DFT results

The neutral point defect H_i in ZrCs2O3 (#63) (36-atom supercell) was studied in HSE06, where its calculated largest energy gap near the Fermi level equals 5.139 eV and its calculated gap between the highest occupied and lowest unoccupied levels equals 0.000 eV.
The neutral point defect v_Te (next to 4 Hg) in ordered Cd0.25Hg0.75S0.5Te0.5 (#38) (32-atom supercell) was studied in HSE06, where its calculated largest energy gap near the Fermi level equals 1.228 eV and its calculated gap between the highest occupied and lowest unoccupied levels equals 1.228 eV.
Within MGGAC, Sb substituting for Te (next to 2 Cd and 2 Zn) in Cd2Zn2SeTe3 (P-4m2) (1 in 12) is found to have a calculated largest energy gap near the Fermi level of 1.668 eV and a calculated gap between the highest occupied and lowest unoccupied levels of 0.000 eV.
The point defect La_Nd in alpha-NdB3O6 (1/4 substitution) was studied in HSE06, where its calculated largest energy gap near the Fermi level equals 5.586 eV, its calculated gap between the highest occupied and lowest unoccupied levels equals 5.586 eV, its net spin magnetic moment per cell equals 9 μB and its maximum site-projected spin moment equals 2.822 μB.
Within HSE06, Se substituting for P (site 3 of 3) in Ga8P7As (Fmm2) (1 in 14) is found to have a calculated largest energy gap near the Fermi level of 1.932 eV and a calculated gap between the highest occupied and lowest unoccupied levels of 0.000 eV.
Bi3O5 (P-1) was studied in HSE06, where its calculated largest energy gap near the Fermi level equals 2.329 eV and its calculated gap between the highest occupied and lowest unoccupied levels equals 2.329 eV.
Within GW (G₀W₀@r2SCAN), a neutral O vacancy (site 3 of 4) in Ag3AsO4 (P-1) (32-atom cell) is found to have a calculated largest energy gap near the Fermi level of 1.934 eV and a calculated gap between the highest occupied and lowest unoccupied levels of 1.934 eV. Experiment gives Ag3AsO4 (P-43n) an optical gap of 1.55 eV (from a Tauc plot for direct transitions, at an unstated temperature, by diffuse reflectance, on a powder).
Mn substituting for Cu in CuAsSe2 (Pnma) (12.5% Mn) was studied in HSE06+D3(BJ) (remark: doubtful: the moment doesn't fit the electron count, so bands are partly filled on this k-mesh), where its calculated largest energy gap near the Fermi level equals 0.533 eV, its calculated gap between the highest occupied and lowest unoccupied levels equals 0.000 eV, its net spin magnetic moment per cell equals 5.5 μB and its maximum site-projected spin moment equals 4.431 μB.
Within r2SCAN+D4, the point defect P_S (site 2 of 2) in ordered SrS0.8Se0.2 (#12) (1/12 substitution) is found to have a calculated largest energy gap near the Fermi level of 1.664 eV and a calculated gap between the highest occupied and lowest unoccupied levels of 0.662 eV.
Within PBEsol, the point defect P_O (site 2 of 2) in ZnNaSO4F (#15) (1/16 substitution) (remark: doubtful) is found to have a calculated largest energy gap near the Fermi level of 1.861 eV.
B24C5As (#8) (intermediate pair configuration) was studied in AM05 (remark: doubtful: the cells may differ in a second way, such as a distortion that only some of them made, so their differences needn't come from the stated change), where its calculated largest energy gap near the Fermi level equals 0.733 eV and its calculated gap between the highest occupied and lowest unoccupied levels equals 0.693 eV.
The point defect Ta_V in α-TeVO4 (1/8 substitution) was studied in r2SCAN (remark: doubtful), where its calculated largest energy gap near the Fermi level equals 0.989 eV.
CdHgZn2Se4 (P-42m) was studied in M06-SX, where its calculated largest energy gap near the Fermi level equals 1.510 eV and its calculated gap between the highest occupied and lowest unoccupied levels equals 1.510 eV.
Within r2SCAN, Si substituting for As in Al2PAs (P-4m2) (1 in 8) is found to have a calculated largest energy gap near the Fermi level of 1.236 eV and a calculated gap between the highest occupied and lowest unoccupied levels of 0.000 eV.
The neutral point defect Se_Zn (site 3 of 5) in Zn5HgSe3Te3 (#156) (36-atom supercell) was studied in M08-SO, where its calculated largest energy gap near the Fermi level equals 2.861 eV and its calculated gap between the highest occupied and lowest unoccupied levels equals 2.861 eV.
The point defect Au_Hg (site 1 of 2) in HgAgSBr (#51) (x_Au = 12.5%) was studied in revTPSS, where its calculated largest energy gap near the Fermi level equals 1.290 eV and its calculated gap between the highest occupied and lowest unoccupied levels equals 0.000 eV.
Within r2SCAN-L, a neutral Ge-on-Mn antisite in MnGeO3 (Cmcm) (30-atom cell) (remark: not the ground state) is found to have a calculated largest energy gap near the Fermi level of 1.496 eV and a calculated gap between the highest occupied and lowest unoccupied levels of 1.496 eV.
The neutral point defect v_P (next to 2 Al and 2 In) in ordered In0.2Al0.8P0.4As0.6 (#8) (30-atom supercell) was studied in PBEsol, where its calculated largest energy gap near the Fermi level equals 0.869 eV and its calculated gap between the highest occupied and lowest unoccupied levels equals 0.000 eV.
Within OFR2, GaAl2BP4 (Amm2) is found to have a calculated largest energy gap near the Fermi level of 0.982 eV and a calculated gap between the highest occupied and lowest unoccupied levels of 0.982 eV.
A neutral S vacancy (6-fold site) in AgInS2 (R3m) (28-atom cell) was studied in r2SCAN, where its calculated largest energy gap near the Fermi level equals 1.037 eV and its calculated gap between the highest occupied and lowest unoccupied levels equals 1.037 eV. Experimentally, undoped AgInS2 (tetragonal chalcopyrite-type) has a band gap of 1.87 eV.
Within r2SCAN, the point defect Pb_Ag in stannite CdAg2GeSe4 (#121) (1/10 substitution) is found to have a calculated largest energy gap near the Fermi level of 0.482 eV and a calculated gap between the highest occupied and lowest unoccupied levels of 0.000 eV.
Within HSE06, Bi substituting for Te (next to 3 Cd and 1 Hg) in Cd5HgSe4Te2 (Cm) (1 in 6) is found to have a calculated largest energy gap near the Fermi level of 0.260 eV and a calculated gap between the highest occupied and lowest unoccupied levels of 0.000 eV.
Within optB88-vdW+U, CuSiO3 (#51) (remark: not the ground state; doubtful) is found to have a calculated largest energy gap near the Fermi level of 1.964 eV. Measurements on CuSiO3 (dehydrated dioptase, R-3) find a band gap of 3.52 eV (powder, 300 K, UV-VIS reflectance).
The neutral point defect v_Ag (next to 3 Ag and 3 Te) in ordered Ag2Se0.25Te0.75 (#1) (24-atom supercell) was studied in HSE06, where its calculated largest energy gap near the Fermi level equals 0.688 eV and its calculated gap between the highest occupied and lowest unoccupied levels equals 0.000 eV.